Calculated properties

At the r2SCAN meta-GGA level, smithsonite (ZnCO3) [R-3c] shows an atomic volume of 9.3 Å³ per atom. When it is measured, the volume is 9.39 Å³/atom (diffraction).
According to r2SCAN meta-GGA, the random-alloy phase of NiAl<sub>1−x</sub>Ga<sub>x</sub> (x = 0.767) [Pm-3m, No. 221] has an atomic volume of 11.9 Å³ per atom.
At the r2SCAN+rVV10 level, CdZn<sub>3</sub>Se<sub>4</sub> [P-4m2, No. 115] shows an atomic volume of 23.8 Å³ per atom.
At the r2SCAN meta-GGA level, the random-alloy phase of Zr<sub>5</sub>Ge<sub>0.75</sub>Ga<sub>2.25</sub> [P6<sub>3</sub>/mcm, No. 193] shows an atomic volume of 20.3 Å³ per atom.
According to r2SCAN meta-GGA, MgF<sub>2</sub> (magnesium fluoride) [Pbcn, No. 60] has an atomic volume of 10.7 Å³ per atom. When MgF2 (P42/mnm) is measured, the volume is 10.88 Å³/atom (diffraction).
At the r2SCAN+rVV10 level, Mg2Sn2As3P [C2] shows an atomic volume of 26.7 Å³ per atom.
At the r2SCAN meta-GGA level, Ca<sub>5</sub>Cu<sub>6</sub>O<sub>12</sub> [P2/c, No. 13] shows an atomic volume of 12.2 Å³ per atom. In the lab, it shows a volume of 12.23 Å³/atom (diffraction).
According to r2SCAN+rVV10, the random-alloy phase of Ge<sub>x</sub>Rh<sub>1−x</sub>Se (x = 0.75) [Pnma, No. 62] (remark: The cell didn't keep the structure that is given, since its atoms moved up to 2.2 Å from their sites, so its values are those of a distorted form) has an atomic volume of 21.3 Å³ per atom.
According to r2SCAN meta-GGA, the random-alloy phase of Cr<sub>x</sub>Zr<sub>1−x</sub>B<sub>2</sub> (x = 0.5) [P6/mmm, No. 191] has an atomic volume of 9.2 Å³ per atom.
At the r2SCAN+U level, calcite-type iron borate shows an atomic volume of 9.0 Å³ per atom. Measurements on it find a volume of 8.95 Å³/atom (diffraction).
According to r2SCAN+rVV10, the random-alloy phase of CuIn<sub>x</sub>Al<sub>1−x</sub>Te<sub>2</sub> (x = 0.25) [I-42d, No. 122] has an atomic volume of 27.7 Å³ per atom.
According to r2SCAN meta-GGA, Al<sub>2</sub>Ti<sub>7</sub>O<sub>15</sub> [C2/m, No. 12] has an atomic volume of 10.4 Å³ per atom. Experimentally, it has a volume of 10.13 Å³/atom (diffraction).